DFT results

TiP-type HfAs, under biaxial strain of +2% in the (0001) plane; LDA; computed VBM–CBM gap: 0.00 eV
IrCo2RuSi4 (Pmmm, no. 47); MVS; DOS near E_F (about ±0.2 eV): 0.477 states/eV per atom
Hf4Zr2FeAs2 (Amm2, no. 38), under uniaxial strain of -2% in the [010] direction; MACE-MPA-0 (machine-learned potential); cell volume per atom: 18.7 Å³/atom
ordered MoSe1.5Te0.5 (Cm, no. 8); optB88-vdW (remark: doubtful: it includes the strain energy of another functional's geometry); energy relative to the Pm ordering: 24.38 meV atom⁻¹
MgCdZnHgTe4 (Pmm2, no. 25); GGA-PBEsol; computed VBM–CBM gap: 0.67 eV
Ti2Sn (P63/mmc, no. 194), under biaxial strain of -1.2% in the (10-10) plane; N12; cell volume per atom: 17.4 Å³/atom; vs experimental value: unstrained Ti2Sn (P63/mmc): volume 17.81 Å³/atom (diffraction)
Cr3Si-type V3Ni, under uniaxial strain of -1% in the [111] direction; r²SCAN; DOS near E_F (about ±0.2 eV): 1.369 states/eV per atom; elastic strain energy: 0.892 meV atom⁻¹; uniaxial stress σ (positive in tension): -2.244 GPa
ZrV2Ti3Ge2Si (Amm2, no. 38); r²SCAN; ΔE_f: -0.56 eV/atom
ordered Sc0.25Al0.75N (Amm2, no. 38), ordered C2 structure; M06-HF; E_onset (α = 10 μm⁻¹): 10.45 eV; power reflection coefficient at 589 nm: 8.464 %; index of refraction at 589 nm: 1.821; 589 nm extinction coefficient: 0.000; index of refraction at 193 nm: 1.960; 193 nm extinction coefficient: 0.000
HgZn7S7Se (P3m1, no. 156); B3PW91; computed minimum direct band gap: 1.538 eV; median photon energy hν for optical transitions: 7.325 eV
ordered Hg0.2Cd0.8S (I-4, no. 82); PET-OMat-S+D3(BJ) (machine-learned potential); bulk modulus K: 58 GPa
WPbO4 (P213); GGA-PBEsol; electron effective mass: 3.00 m_0
ZrNi2In3 (P6/mmm); r²SCAN; cell volume per atom: 18.4 Å³/atom
C5FeS5 (C2/c, no. 15); r2SCAN+rVV10 (remark: doubtful); electron effective mass: 2.95 m_0
BeP2 (P21/c, no. 14), P = 5 GPa; r²SCAN (remark: doubtful); electron effective mass: 0.42 m_0
Ru3Ga2B2 (Cmmm), +3.6% uniaxial strain along [001], other dimensions held; optPBE-vdW; DOS near E_F (about ±0.2 eV): 0.555 states/eV per atom
Pt2Pd3Si4 (P3m1), at 5 GPa; r²SCAN; cell volume per atom: 15.6 Å³/atom
NbIr2Co (Ama2, no. 40), at the lattice parameters of WIr2Co; r²SCAN; computed VBM–CBM gap: 0.00 eV
Zr2Nb2Cr6CoNi (P2/m, no. 10); HSE06; DOS near E_F (about ±0.4 eV): 0.787 states/eV per atom
TiNb (Pmmn, no. 59); r²SCAN; cell volume per atom: 17.6 Å³/atom
WB4 (Immm, no. 71), applied [100]–[010] shear of +1.12%; TM; DOS near E_F (about ±0.2 eV): 0.084 states/eV per atom; elastic strain energy: 1.011 meV atom⁻¹; τ_shear: 3.387 GPa
Ag2Bi2ZrO4Se2 (I4/mmm, no. 139); LDA; computed minimum direct band gap: 0.900 eV
ordered Hf0.5Ti1.5N (Imma, no. 74), at the lattice parameters of Ti3VN2; v2-sregTM; computed VBM–CBM gap: 0.00 eV
NaBaCoH6 (F-43m, no. 216), applied [110]–[001] shear of +3.38%; HSE06 (remark: doubtful); electron effective mass: 1.06 m_0